Task: estimate the EAM (force field) result for L12 Ni3Pt in Pm-3m, #221.
Answer: isotropic shear modulus μ (Hill approximation) 70.12 GPa, Hill-averaged Young's modulus 189.4 GPa, single-crystal elastic constant C11 263.0 GPa, single-crystal elastic constant C12 185.1 GPa, single-crystal elastic constant C44 103.9 GPa and VRH Poisson's ratio 0.350

Q: What does DFT-PBEsol give for a 2D form of VTaSnS6 (remark: doubtful: it includes the strain energy of another functional's geometry)?
A: The enthalpy of formation is -0.70 eV/atom.

Q: What does DFT (LDA) give for InY2N3 in P-3m1, #164 ([0001] axis strained uniaxially by -1%)?
A: The average Poisson strain is 0.229 %.

Task: estimate the PET-OMat-S (machine-learned potential) result for SnSi2 in I4/mmm, #139.
Answer: energy relative to the Cm phase 249.0 meV per atom

Q: What does DFT-PBEsol give for BiPbLi2Ca4 in R-3m, #166 (remark: doubtful)?
A: The density of states within about 0.2 eV of the Fermi energy is 0.522 states/eV per atom.

Task: estimate the BLYP+D3 result for CsCuCl3 (cesium trichlorocuprate(II)) in C222_1, #20 (biaxial ε_∥ = -0.5%, (001) plane) (remark: doubtful: the gap is so narrow that the bands may be inverted).
Answer: hole eff. mass (directional harmonic avg.) 1.914 m_0

Q: What does PET-MAD-S 1.6+D3(BJ) (machine-learned potential) give for Na4AgF3Br2 in Immm (+2% uniaxial strain along [010], other dimensions held)?
A: The strain energy per atom is 1.370 meV per atom and the axial stress under uniaxial loading (tensile positive) is 1.181 GPa.

Task: estimate the Stillinger-Weber (force field) result for Zn5S3Se2 in I-4m2.
Answer: single-crystal elastic constant C44 29.81 GPa, VRH Poisson's ratio 0.342, v_L (polycrystal) 5.032 km s⁻¹, v_t (polycrystal) 2.466 km s⁻¹ and Θ_D (elastic) 298.7 K

Q: What does DFT-PBE give for Ge3Hf3N8 in Pm?
A: The electron band mass is 0.29 m_0.

Q: What does DFT-r2SCAN give for SnCuAg in I4mm, #107 (at p = 16 GPa)?
A: The density of states within about 0.2 eV of the Fermi energy is 0.240 states/eV per atom and the average electron speed at the Fermi level is 11.46 10⁵ m/s.

Q: What does GFN1-xTB (tight binding) give for Ni3IrSi8 in R-3m, #166?
A: The mean atomic volume is 15.3 Å^3/atom.

Task: estimate the PET-OMat-S (machine-learned potential) result for ZnK4As2 in C222_1, #20.
Answer: enthalpy of formation -0.44 eV/atom

Q: What does GFN1-xTB (tight binding) give for AlGaAs2 in Cm?
A: The energy difference ΔE with respect to the Pm ordered configuration is -0.195 meV per atom.

Q: What does DFT-PBEsol give for natrite (soda ash) ([001] axis strained uniaxially by +1%)?
A: The lattice parameter a is 8.832 Å, the unit-cell edge length b is 5.282 Å, the lattice parameter c is 6.074 Å, the D_calc is 2.548 g/cc, the mean NN distance is 1.677 Å and the shortest center-to-vertex distance in the C coordination polyhedron is 1.296 Å.
Experiment gives Na2CO3 (C2/m) a = 8.92, b = 5.245, c = 6.05 Å (single crystal, 295 K, single-crystal X-ray diffraction, on the paper's own axes). Experiment gives unstrained Na2CO3 (C2/m) a density of 2.54 g/cm³ (298 K).

Q: What does WC give for Ca2ZrTiO6 in Amm2 (remark: doubtful: it relaxed to a cell whose proportions differ from the given one's by over 8%)?
A: The hole eff. mass (directional harmonic avg.) is 1.633 m_0.

Q: What does TPSS give for HfSi2 in Fddd?
A: The density of states within about 0.2 eV of the Fermi energy is 0.296 states/eV per atom.

Task: estimate the rigid-ion Morse (force field) result for Sn3SiO8 in R-3 (+1% biaxial strain in the (0001) plane).
Answer: strain energy per atom 3.551 meV per atom and average in-plane normal stress (+ tensile, − compressive) 5.422 GPa

Q: What does PET-OMAD-S (machine-learned potential) give for willemite-II silicon nitride (+3% strain along [001], no Poisson relaxation)?
A: The strain energy per atom is 9.564 meV per atom and the axial stress under uniaxial loading (tensile positive) is 10.57 GPa.

Q: What does LDA+U give for Mn3TeO6 (manganese orthotellurate) in R-3, #148 (biaxial ε_∥ = +2%, (0001) plane) (remark: not the ground state)?
A: The largest local spin magnetic moment μ_spin is 4.506 μ_B.

Task: estimate the DFT-r2SCAN result for Hf2ScKO6 in Pmm2, #25.
Answer: mean atomic volume 14.0 Å^3/atom

Task: estimate the DFT-PBEsol result for HfZrCN in Cm, #8.
Answer: density of states within about 0.2 eV of the Fermi energy 0.231 states/eV per atom

Q: What does PET-OMat-S (machine-learned potential) give for Ni4SmNaSi2 in P-6m2, #187?
A: The isotropic shear modulus μ (Hill approximation) is 33.33 GPa, the Hill-averaged Young's modulus is 86.77 GPa, the single-crystal elastic constant C11 is 187.5 GPa, the single-crystal elastic constant C12 is 76.77 GPa, the single-crystal elastic constant C13 is 29.08 GPa and the single-crystal elastic constant C33 is 84.12 GPa.

Task: estimate the DFT-PBE result for GeSiO4 in Pmma.
Answer: mean atomic volume 19.2 Å^3/atom

Task: estimate the DFT-PBE result for PbPtCo2O4 in P2/m.
Answer: density of states within about 0.2 eV of the Fermi energy 0.315 states/eV per atom